DFT results

Within HSE06, the (110) NiCuZnAl surface [P4mm, tetragonal] (4.1 Å slab) (remark: doubtful: it includes the strain energy of another functional's geometry) is found to have a specific surface energy of 1.44 J m-2. Within r2SCAN, the (110) surface of FeCo2Pt3Ni2 [P4mm] (3.8 Å film) is found to have a density of states N(E) averaged over approximately E_F ± 0.2 eV of 0.717 states/eV per atom, a near-E_F spin polarization of -62.14 % and a largest local magnetic moment (spin contribution) of 3.301 μ_B. Within rVV10, a neutral Se-on-S antisite (Se(S)) (site 8 of 8) in Hf5S8Se2 [P3m1, trigonal] (45-atom supercell, elemental reference states) is found to have a formation energy of 0.63 eV. PoS [P1, triclinic] was studied in HSE12s, where its theoretical largest energy gap near the Fermi level equals 0.971 eV and its theoretical HOMO-LUMO energy gap ΔE_HL equals 0.971 eV. Within OFR2, Ru2Zn11In [C2, monoclinic] (two widely spaced dopants) (remark: doubtful: it includes the strain energy of another functional's geometry) is found to have an energy change ΔE on forming the pair from isolated defects of -0.007 eV. O-site Cl (Cl(O)) (site 3 of 4) in shortite Na2Ca2C3O9 (x_Cl = 11.1%) was studied in r2SCAN0, where its theoretical largest energy gap near the Fermi level equals 4.638 eV, its theoretical HOMO-LUMO energy gap ΔE_HL equals 4.638 eV, its cell spin magnetic moment equals 1 μ_B and its largest local magnetic moment (spin contribution) equals 0.232 μ_B. Experimentally, undoped Na2Ca2C3O9 (Amm2) has an optical gap of 6.05 eV (powder, UV cutoff edge in diffuse reflectance). Within PBEsol, MgZr3Ir2NiGa2 [Amm2] is found to have an average volume per atom of 16.8 Å3/atom. Within r2SCAN, CaLa4Au5 [P4/mmm] is found to have a formation energy from the elements of -0.84 eV/atom. the (10-11) TiMo4 surface [R-3m, rhombohedral] (11.0 Å slab) was studied in r2SCAN+rVV10, where its theoretical band gap equals 0.00 eV. The (110) surface of Mg4La2AuAg [Amm2] (4.0 Å film) was studied in HSE06 (remark: doubtful: it includes the strain energy of another functional's geometry), where its specific surface energy equals 0.92 J m-2. Se-site Cl (Cl(Se)) (site 4 of 4) in HfZr2TaSe8 [C2/m, monoclinic] (1 out of 16) was studied in r2SCAN+D3(BJ), where its density of states N(E) averaged over approximately E_F ± 0.4 eV equals 0.373 states/eV per atom. the (001) BiGaO3 surface [P21/c, monoclinic] (15.1 Å slab) was studied in r2SCAN+rVV10, where its valence band maximum below the vacuum level equals 5.95 eV.